Simulation summary

trigonal Ga₂In₂S₃Se (space group P3m1), (0001) biaxial strain, ε = +1.5%; PBE+D3(BJ); volume 25.1 Å³ per atom
dyscrasite (Ag₃Sb) (space group Pmm2), (001) biaxial strain, ε = +1.5%; r²SCAN; volume 19.9 Å³ per atom [observed: unstrained Ag3Sb (Pmm2): volume = 18.69 Å³/atom (diffraction)]
Sr2TiSnO6 (space group I4/m); rigid-ion Morse (force field) (remark: doubtful); volume 12.7 Å³ per atom
SrCaTi2O6 (space group Fm-3m); GGA-PBEsol; volume 11.6 Å³ per atom
monoclinic Ti₂W₂Si₃Ge (space group Pm); PET-OMat-S (machine-learned potential); volume 15.3 Å³ per atom
trigonal molybdenum ruthenium nitride (MoRuN₂) (space group P3m1), under 10 GPa pressure; GGA-PBEsol; volume 9.6 Å³ per atom
rhombohedral Mg₈S₃Se₅ (space group R3m); GGA-PBEsol; volume 24.7 Å³ per atom
rhombohedral Al₂NP (space group R3m), (0001) biaxial strain, ε = -2.4%; DFT-LDA; volume 14.2 Å³ per atom
Be2Pb2As3P (space group R3m); r²SCAN; volume 23.0 Å³ per atom
trigonal Al₃In₃P₂Sb₄ (space group P3m1), under 0.5 GPa pressure; r²SCAN; volume 28.8 Å³ per atom
rhombohedral intermetallic CuZn (space group R3̄m); DFT-LDA; volume 11.9 Å³ per atom [observed: CuZn (Pm-3m): volume = 12.77 Å³/atom (diffraction)]
tetragonal BeHg₂S₂Se (space group I4̄m2); PET-OMAD-S (machine-learned potential); volume 22.0 Å³ per atom
RuCo7 (space group Amm2), +1% uniaxial strain along [010]; SevenNet-l3i5 (machine-learned potential); volume 11.5 Å³ per atom
tetragonal chromium iron ruthenium nitride (Cr₂FeRuN) (space group P4/mmm), under 4.5 GPa pressure; GGA-PBE; volume 10.7 Å³ per atom
Sn3SiC4 (space group P-43m); GGA-PBEsol; volume 14.3 Å³ per atom
GeTiO4 (space group P63mc); r²SCAN; volume 22.5 Å³ per atom
rhombohedral cadmium zinc selenide (CdZnSe₂) (space group R3m), (0001) biaxial strain, ε = +3%; PET-OMAD-S+D3(BJ) (machine-learned potential); volume 25.3 Å³ per atom
cubic TiHfSrBaO₆ (space group F4̄3m), (110) biaxial strain, ε = +3.6%; PET-OMat-S (machine-learned potential); volume 14.2 Å³ per atom
AgCu2Sb (space group F-43m); GGA-PBEsol; volume 16.2 Å³ per atom
rhombohedral copper zinc selenide (CuZnSe₂) (space group R3m), (0001) biaxial strain, ε = +2%; GGA-PBE; volume 22.7 Å³ per atom
β-Hg₃K₂Ge₂S₈; CHGNet 0.3.0 (machine-learned potential); volume 28.0 Å³ per atom [observed: volume = 25.76 Å³/atom (293 K, diffraction)]
orthorhombic tin germanide (SnGe) (space group Pmma), under uniaxial strain of +0.8% in the [100] direction; LAK; volume 31.0 Å³ per atom
tetragonal MgCaNH (space group I4₁md), (100) biaxial strain, ε = -0.75%; DFT-LDA; volume 12.8 Å³ per atom
tetragonal intermetallic PtCu₃ (space group P4/mmm); PET-OMat-S (machine-learned potential); volume 12.8 Å³ per atom